Simulation summary

formula & space group & case & method & remark & volume per atom [Å³ per atom] & lab value \\
\hline
Mo$_2$RhNi & Pmmn, orthorhombic & - & MACE-MPA-0 (machine-learned potential) & - & 14.1 & - \\
Pb$_2$CdSSe$_2$ & I4mm, tetragonal & - & PBEsol & - & 25.6 & - \\
Pb3SeSTe & C2/c & - & r2SCAN & - & 30.3 & - \\
Ag$_2$As$_2$S$_7$ & C2/m, monoclinic & - & PET-MAD-S 1.6 (machine-learned potential) & - & 24.8 & - \\
TaAu & P4/mmm, tetragonal & - & HSE12s & - & 17.3 & - \\
double perovskite NaLa$_2$TaO$_6$ & - & ε$_{biax}$ = +2.4% in the (100) plane & PET-OMat-S (machine-learned potential) & - & 14.7 & - \\
AlSeCl & Pmmn, orthorhombic & pressure: 0.5 GPa & r2SCAN+D3(BJ) & - & 21.0 & - \\
SrNiCoSn$_2$ & P4/nmm, tetragonal & ε$_{biax}$ = -1% in the (001) plane & PBEsol & - & 20.0 & - \\
Sc$_4$GeSe$_3$ & P2/c, monoclinic & ε$_{biax}$ = -1% in the (001) plane & r2SCAN & - & 20.5 & - \\
BaP & P-6m2 & - & r2SCAN & - & 33.9 & - \\
mercurous fluoride & I4/mmm, tetragonal & pressure: 1 GPa & r2SCAN+D3(BJ) & - & 17.6 & HgF (I4/mmm) at ambient pressure: volume = 18.25 Å³/atom (diffraction) \\
Ga$_3$AlP$_2$SbAs & P1, triclinic & - & GFN1-xTB (tight binding) & - & 23.7 & - \\
Ga$_4$Al$_3$N$_7$ & R3m, rhombohedral & - & PET-OMat-S (machine-learned potential) & - & 9.2 & - \\
Cd$_6$SSe$_2$Te$_3$ & Pmm2, orthorhombic & - & r2SCAN & - & 31.3 & - \\
VCo$_3$ & Pm-3m, cubic & - & r2SCAN & - & 10.5 & VCo3 (P6/mmm): volume = 11.21 Å³/atom (diffraction) \\
HgCd2S2Se & R3m & - & PET-OMAD-S+D3(BJ) (machine-learned potential) & - & 25.2 & - \\
B1 indium nitride & - & ε$_{biax}$ = -2.4% in the (001) plane & WC & - & 12.5 & unstrained InN (P63mc): volume = 15.39 Å³/atom (diffraction) \\
RuCo$_4$Cu$_4$ & I4/mmm, tetragonal & - & SevenNet-l3i5 (machine-learned potential) & - & 11.6 & - \\
IrSi$_2$ & Fm-3m, cubic & - & HSE06 & - & 15.1 & - \\
Ag$_2$NiPbO$_4$ & P2/m, monoclinic & - & HISS & not the ground state & 13.9 & - \\
Ti$_4$NbW$_3$Cu$_4$ & Fmm2, orthorhombic & - & PBEsol & - & 14.5 & - \\
ordered SnS$_{0.2}$Te$_{0.8}$ & Imm2, orthorhombic & pressure: 8 GPa & r2SCAN & - & 27.1 & - \\
V12GeAs3 & Fm-3 & - & vdW-DF3-opt2 & - & 13.0 & - \\
ScPt$_5$P & P4/mmm, tetragonal & - & r2SCAN & - & 15.5 & - \\
V$_3$Pt$_5$ & Cmmm, orthorhombic & - & r2SCAN & - & 14.4 & - \\
In$_3$GaP$_3$Sb & Cm, monoclinic & under uniaxial strain of -1.5% in the [010] direction & PBEsol & - & 25.8 & - \\
ordered Ga$_{0.8}$Al$_{0.2}$Sb & Cm, monoclinic & under uniaxial strain of +1.5% in the [0001] direction & r2SCAN & - & 29.3 & - \\
Ti$_2$SnN & P6$_3$/mmc, hexagonal & - & PBEsol & - & 14.2 & - \\
Y$_2$CF$_2$ & P-3m1, trigonal & - & SevenNet-0 (machine-learned potential) & - & 15.1 & - \\
TiWS$_3$Se & P3m1, trigonal & - & GFN1-xTB (tight binding) & doubtful: it relaxed to a cell whose proportions differ from the given one's by over 8% & 17.3 & - \\
barium carbide & C2/m, monoclinic & - & PBEsol & - & 22.7 & - \\
NiRu$_3$Co$_2$ & Amm2, orthorhombic & - & SevenNet-l3i5 (machine-learned potential) & - & 12.6 & - \\